First-principles data

crystal, space group, lab value, functional, volume [Å³ per atom]
Hf2TiC3, "Pnma, #62", -, r2SCAN, 12
SrAg8Zn4, I4/mmm, -, r2SCAN, 18
PdAu, "Pm-3m, #221", -, r2SCAN, 16
Au4Sn3Bi, Cmmm, -, r2SCAN, 24
BaAl4O7, "Pnma, #62", -, r2SCAN, 14
NaLi3Ge2, Pnma, -, r2SCAN, 18
BiCu2O2(PO4), Pnma, volume = 11.86 Å³/atom (diffraction), r2SCAN+U, 12
V7Se12, "C2/m, #12", -, r2SCAN+rVV10, 20
NaPuBr6, R-3, -, r2SCAN+rVV10, 32
C16H13ClFN3O2S, "P-1, #2", -, r2SCAN+rVV10, 10
CaBi2O5, "Pbca, #61", -, r2SCAN, 15
CsCuCl2F, Fmmm, -, r2SCAN+rVV10, 23
Ca3Ni6SiB2, R-3m, -, r2SCAN, 13
Sr3Pt3Si, C2/m, -, r2SCAN, 25
RaCuScSe3, "Cmcm, #63", -, r2SCAN+rVV10, 25
K4Nb2Si8O23, "P-1, #2", -, r2SCAN, 14